First-principles data

Crystal	Space group	Case	experimental value	Theory	Remark	Result
Ga2 In4 S1 Se5	P3m1	at 6 GPa	-	rev-vdW-DF2	-	atomic volume 24.0 A^3/atom
intermetallic NiAgCu5	R3m	-	-	rVV10	-	calculated energy gap 0.00 eV
Ga2Se2Te	I41md	+1% biaxial strain in the (100) plane	unstrained Ga2Se2Te (I41md): volume 28.26 Å³/atom (diffraction)	HSE06 hybrid DFT	-	atomic volume 29.9 A^3/atom
molybdenum tantalum selenide Mo3TaSe8	P-3m1	-	-	DFT-LDA	-	mean density of states in a window of roughly ±0.4 eV centred on E_F 0.505 states/eV per atom
Ba2MnB2O6	C2/m	spins alternating (001) planes	-	DFT (PBEsol)	-	highest spin magnetic moment among all atomic sites 4.112 Bohr magnetons; energy relative to the FM-initialized state -2.10 meV per Mn atom
titanium zinc bromide Ti2ZnBr4	C2/m	-	-	PBEsol+DMFT	-	largest lasting magnetic moment of any d shell in the paramagnetic regime 0.231 Bohr magnetons; maximum short-time (τ = 0) d-shell moment 1.607 Bohr magnetons
lead strontium tantalum sulfide Pb3SrTa2S9	P-3m1	-	-	GW (G₀W₀@r2SCAN)	-	calculated lowest direct bandgap 1.449 eV
Gd2 O2 Te1	I4/mmm	-	-	DFT (PBEsol)	-	total magnetic moment per atom 2.80 μ_B/atom
Sb2 Se2 Te1	R-3m	-	-	r2SCAN+D3(BJ)	-	calculated lowest direct bandgap 0.583 eV
Pb1 Se7 Te1 Zn7	P3m1	-	-	DFT (PBEsol)	-	formation enthalpy -0.55 eV atom⁻¹
Pb3 S1 Sn1 Te3	Cm	-	-	SCAN	doubtful: it includes the strain energy of another functional's geometry	formation enthalpy -0.39 eV atom⁻¹
Cd1 O2 Pb4 S12 Sr4 Zn1	P-4	-	-	MACE-MPA-0 (machine-learned potential)	-	C44 14.57 GPa; ν (Hill average) 0.312; aggregate compressional wave velocity V_P 3.452 km/s; polycrystalline transverse sound velocity 1.803 km/s; θ_D^el 200.9 K